Calculated properties

Q: What does HSE06@PBE give for ordered Ge0.125Si0.875C (space group Pm) (at the lattice parameters of SnSi7C8)?
A: The computed band gap is 2.89 eV.

Task: estimate the r²SCAN result for ScGa2AlSe6 (space group R3).
Answer: computed band gap 1.19 eV

Task: estimate the HSE06@PBE result for paraelectric LiNbO3 (space group R-3c) (+2% uniaxial strain along [1-100]).
Answer: computed band gap 4.49 eV
Experimentally, unstrained LiNbO3 (R3c) has an optical gap of 3.7 eV (298 K).

Task: estimate the PBE result for ZnTe.
Answer: computed band gap 1.07 eV
As measured, ZnTe (F-43m) has a band gap of 2.2 eV (cubic, 298 K).

Q: What does LAK give for Sn2FeTaO6 (space group P4/mmm) (remark: not the ground state)?
A: The computed band gap is 0.00 eV.

Q: What does PBE give for Mg6ZnS7 (space group R-3m) (uniaxial strain ε = +1.5% along [0001])?
A: The computed band gap is 1.78 eV.

Task: estimate the HSE06@PBE result for MgS (space group F-43m).
Answer: computed band gap 4.36 eV

Task: estimate the PBE result for Lu (space group P6_3/mmc) (under an applied pressure of 4 GPa).
Answer: computed band gap 0.00 eV
Experiment gives Lu (P63/mmc) at ambient pressure a band gap of 0 eV (a metal, no gap).

Task: estimate the HSE06@PBE result for ordered MoS0.25Se1.75 (space group P3m1) (-1.5% isotropic strain within the (0001) plane).
Answer: computed band gap 1.08 eV

Q: What does GW (G0W0@PBE) give for B3 AlP (-1% isotropic strain within the (110) plane)?
A: The computed band gap is 2.21 eV.
When unstrained AlP (F-43m) is measured, the band gap is 2.45 eV (300 K, indirect).

Q: What does RPBE give for TaCoRe (space group P3m1)?
A: The computed band gap is 0.00 eV.

Q: What does HSE06 give for a sheet of ZrSSe?
A: The computed band gap is 1.34 eV.

Q: What does PBE0@PBE give for spinel CdGa2O4?
A: The computed band gap is 3.77 eV.
Experiment gives CdGa2O4 (Fd-3m) a band gap of 3.5 eV (powder, diffuse reflectance).

Q: What does PBE0 give for In3Ga2P2As3 (space group R3m) (under an applied pressure of 2 GPa)?
A: The computed band gap is 1.44 eV.

Q: What does GW (G0W0@PBE) give for tetragonal NaNbO3 (space group P4/mbm)?
A: The computed band gap is 2.76 eV.
When NaNbO3 (Pbcm) is measured, the band gap is 3.4 eV (photoconductivity).

Q: What does optB88-vdW give for NbWTe4 (space group P-6m2) (-1% biaxial strain in the (0001) plane)?
A: The computed band gap is 0.00 eV.

Q: What does PBE0@PBE give for MgZnSi2O6 (space group Cm) (+1.5% biaxial strain in the (100) plane)?
A: The computed band gap is 6.31 eV.

Task: estimate the RPBE result for LaTaO4 (space group P2/c).
Answer: computed band gap 4.05 eV

Q: What does PBE give for Pd2Co3 (space group I4/mmm)?
A: The computed band gap is 0.00 eV.

Task: estimate the PBEsol result for ordered Ge0.4Si0.6 (space group C2/m) (-2% isotropic strain within the (001) plane).
Answer: computed band gap 0.18 eV

Task: estimate the B3LYP result for Ca2VN3 (space group C2/c) (under an applied pressure of 6 GPa).
Answer: computed band gap 3.23 eV

Task: estimate the PBE result for PbCdTe2 (space group R3m).
Answer: computed band gap 0.88 eV

Q: What does HSE06@PBE give for ordered GeS0.125Se0.875 (space group Cm) (+1.6% isotropic strain within the (001) plane)?
A: The computed band gap is 1.51 eV.

Task: estimate the HSE06@PBE result for a sheet of MgZnCl4.
Answer: computed band gap 5.98 eV

Q: What does PBE give for InGaPAs (space group R3m) (-0.75% isotropic strain within the (0001) plane)?
A: The computed band gap is 0.18 eV.

Task: estimate the r²SCAN result for Ti3NbSi2Ge2 (space group Pmmm) (under an applied pressure of 4 GPa).
Answer: computed band gap 0.00 eV

Q: What does PBE0 give for hexagonal La2O2S (-0.75% isotropic strain within the (0001) plane)?
A: The computed band gap is 4.90 eV.

Q: What does LAK give for ordered Hf0.5Zr0.5O2 (space group Pmmm)?
A: The computed band gap is 4.23 eV.

Task: estimate the MS2 result for TiB (space group Pnma) (+1% isotropic strain within the (001) plane).
Answer: computed band gap 0.00 eV
As measured, unstrained TiB (Pnma) has a band gap of 0 eV (a metal, no gap).

Q: What does PBE give for Co7Fe3 (space group P3m1)?
A: The computed band gap is 0.00 eV.

Q: What does HSE06@PBE give for orthorhombic Ba2SiO4 (space group Pnma)?
A: The computed band gap is 6.64 eV.

Q: What does HSE06 give for ordered Si0.5Ge2.5N4 (space group Cc) (-2.4% isotropic strain within the (001) plane)?
A: The computed band gap is 4.67 eV.